Computed values

[GGA-PBEsol] Al₂Pd₅U in I4/mmm, +0.75% biaxial strain in the (110) plane: cell volume per atom = 15.7 Å3/atom
[r2SCAN+rVV10] GeBi₂Te₄ in R3̄m: cell volume per atom = 32.5 Å3/atom; vs observed: volume = 29.61 Å³/atom (diffraction)